compound	symmetry	case	method	calculated band gap [eV]	experiment
Cs2AgLaCl6	Fm-3m	-	PW91	3.56	-
2H-silicon	-	+1% (10-10) biaxial strain	GW (G0W0@LDA)	0.90	unstrained Si (4-layer polytype, P63/mmc): band gap = 1.2 eV (optical transmission)
copper cobalt tin sulfide	Fmm2	-	PBE	0.00	-
ZrTiSe4	P-3m1	-	r2SCAN+rVV10	0.00	-
rock salt sodium hydride	-	uniaxial strain ε = -1.2% along [001]	HSE06@PBE	4.86	-
ordered Cd0.5Zn0.5Se	R3m	-	HSE06@PBE	1.58	Cd0.5Zn0.5Se (alloy, F-43m): band gap = 2.1 eV (experimental value quoted from Adachi's 2009 compilation)
MnFe2Pt2Ni7	Pmmm	uniaxial strain ε = +2% along [001]	PBE	0.00	-
antifluorite sodium sulphide	-	+0.5% (001) biaxial strain	PBE0@PBE	4.05	-
YInN2	P4/mmm	-	PBE	0.00	-
ferroelectric lithium niobate	R3c	-	mBJ	4.16	band gap = 4.2 eV (trigonal, single crystal)
ordered AlSb0.6As0.4	I-4m2	-	optB88-vdW	0.92	-
AuCdSb	F-43m	-	MS2	0.00	-
Pt5InAs	P4/mmm	in the Pt5InSi lattice	PBE	0.00	-
alpha-silicon nitride	-	+0.5% (0001) biaxial strain	GFN1-xTB (tight binding)	4.69	unstrained Si3N4 (P31c): optical gap = 5.6 eV (powder, diffuse reflectance edge)
CuPt-ordered Ga0.5Al0.5As	-	+1.5% [0001] uniaxial strain, lateral dimensions fixed	r2SCAN	1.25	-
In4Sb2STe8	C2/m	in the Bi4Sb2STe8 lattice	rVV10	0.00	-
VCoNiSi6	I4mm	+3% (001) biaxial strain	revTPSS	0.00	-
CrSe2	P-3m1	-	r2SCAN+rVV10	0.00	CrSe2 (1H (trigonal prismatic) monolayer, P63/mmc): band gap = 0.75 eV (monolayer, film, nanostructure, scanning tunneling spectroscopy)
6H-cadmium iodide	P-3m1	+3% biaxial strain parallel to (0001), zero out-of-plane strain	PBE+D3	2.21	unstrained CdI2 (phase not stated): band gap = 3.5 eV
AlB5N6	P3m1	uniaxial strain ε = +1% along [1-100]	HSE06@PBE	4.78	-
CuGaCr2Se6	R3	-	PBE	0.00	-
Fe2CoPt3Ni2	Pmm2	shear strain of +6.75% between the [001] and [010] directions	SCAN	0.00	-
ordered GeSe0.5Te0.5	R-3m	-	PBE0	0.88	-
MnZnS2	Cm	+1% (001) biaxial strain	r2SCAN+rVV10	2.06	-
wurtzite MgSe	P63mc	-	PBEsol	2.52	MgSe (zincblende, F-43m): band gap = 4.0 eV
WSTe	P-6m2	uniaxial strain ε = +3% along [1-100]	PBE+D3(BJ)	0.00	-
Sc5InN6	C2/m	+1% biaxial strain parallel to (100), zero out-of-plane strain	PW91	0.54	-
luzonite-type In3GaAs4	P-43m	-	HSE06	0.49	In3GaAs4 (alloy, F-43m): band gap = 0.57 eV (13 K, photoluminescence)
boron nitride	Fmm2	-	HSE06	4.67	BN (h-BN, P63/mmc): band gap = 6.1 eV
3R-MoS2	R3m	-1.5% biaxial strain in the (0001) plane	PBE0@PBE	1.95	-
silver indium telluride	P4/mmm	-	HSE06	0.00	AgInTe2 (I-42d): band gap = 1.03 eV
Cs2Cu2TiSe4	P42/mcm	under an applied pressure of 1.5 GPa	r2SCANh	2.15	-